Computed values

PBEsol run on Cu2ZnSiS4 [Pc], -0.75% (001) biaxial strain finished: atomic volume = 17.4 Å³ per atom [measured: unstrained Cu2ZnSiS4 (Pmn21): volume 18.26 Å³/atom (296 K, diffraction)]
r2SCAN run on Sr2Sc [R-3m] finished: atomic volume = 42.3 Å³ per atom
r2SCAN+D3(BJ) run on ScVO4 [C2/m] finished: atomic volume = 12.5 Å³ per atom [measured: ScVO4 (I41/amd): volume 11.72 Å³/atom (diffraction)]
HSE06 run on MgSnBr6 [R-3] finished: atomic volume = 29.2 Å³ per atom
PET-OMat-S (machine-learned potential) run on VIrPb [F-43m] finished: atomic volume = 19.8 Å³ per atom
rVV10 run on ordered Sn0.5Ge0.5O [Pc] finished: atomic volume = 18.4 Å³ per atom
PET-OMAD-S+D3(BJ) (machine-learned potential) run on hexagonal antiperovskite Ba3NSb finished: atomic volume = 30.2 Å³ per atom
PBEsol run on KLi4NBr2 [R-3m] finished: atomic volume = 17.8 Å³ per atom
PET-OMat-S+D3(BJ) (machine-learned potential) run on P4Se3 [Pnma] finished: atomic volume = 24.6 Å³ per atom
vdW-DF-cx run on AlBNP [P3m1], at a pressure of 15 GPa finished: atomic volume = 10.8 Å³ per atom
HISS run on TiOs2Sn [Fm-3m] finished: atomic volume = 15.2 Å³ per atom
PBEsol run on ScAlTa2O8 [Imm2] finished: atomic volume = 11.1 Å³ per atom
r2SCAN run on CrWMo2Pt8 [I4/mmm] finished: atomic volume = 15.1 Å³ per atom
PET-OMAD-S (machine-learned potential) run on Sr2MgTeO6 [C2/m] finished: atomic volume = 12.7 Å³ per atom
TM run on stannite Ag2CdSnS4 finished: atomic volume = 24.2 Å³ per atom
PBEsol run on B2 WMo [Pm-3m] finished: atomic volume = 15.5 Å³ per atom
PET-OMat-S (machine-learned potential) run on Cs2SnH6 [Fm-3m] finished: atomic volume = 20.7 Å³ per atom
PBEsol run on BaAuSn [P63/mmc] finished: atomic volume = 30.8 Å³ per atom
r2SCAN run on Be2Zn3CdSe2Te4 [C2], ε_[100] = -1%, uniaxial finished: atomic volume = 25.4 Å³ per atom
PBEsol run on CaHfGeO5 [C2/c] finished: atomic volume = 13.2 Å³ per atom
PBEsol+D3 run on Ba3GeS3O2 [Cmm2] finished: atomic volume = 25.3 Å³ per atom
PBEsol run on Ti6ZnSb2 [P-62m] finished: atomic volume = 17.5 Å³ per atom
GAM run on La3YS6 [P3m1], -0.5% (11-20) biaxial strain finished: atomic volume = 26.7 Å³ per atom
BEEF-vdW run on LaCoP [I41md], -1.6% (001) biaxial strain finished: atomic volume = 18.7 Å³ per atom
optPBE-vdW run on ZrScRh10 [C2/m], ε_[100] = -2.25%, uniaxial finished: atomic volume = 15.0 Å³ per atom
r2SCAN run on MgZnO2 [P4/mmm], -3% uniaxial strain along [110] finished: atomic volume = 9.4 Å³ per atom
HSE06 run on TiAlTa2C4 [P2/m] finished: atomic volume = 10.4 Å³ per atom
PET-OMat-S+D3(BJ) (machine-learned potential) run on Zr3GeO8 [P-43m] finished: atomic volume = 10.9 Å³ per atom [measured: Zr3GeO8 (I-42m): volume 10.91 Å³/atom (diffraction)]
rVV10 run on ScSnSbTe4 [R3m], ε_[0001] = +2%, uniaxial finished: atomic volume = 33.0 Å³ per atom
HSE06 run on CuAu2AgIn [P3m1] finished: atomic volume = 19.1 Å³ per atom
r2SCAN run on Al5AsSb4 [R3m], -2.4% biaxial strain in the (0001) plane finished: atomic volume = 27.2 Å³ per atom
PET-OMat-S (machine-learned potential) run on AlB2N2P [I-4m2], at a pressure of 10 GPa finished: atomic volume = 9.0 Å³ per atom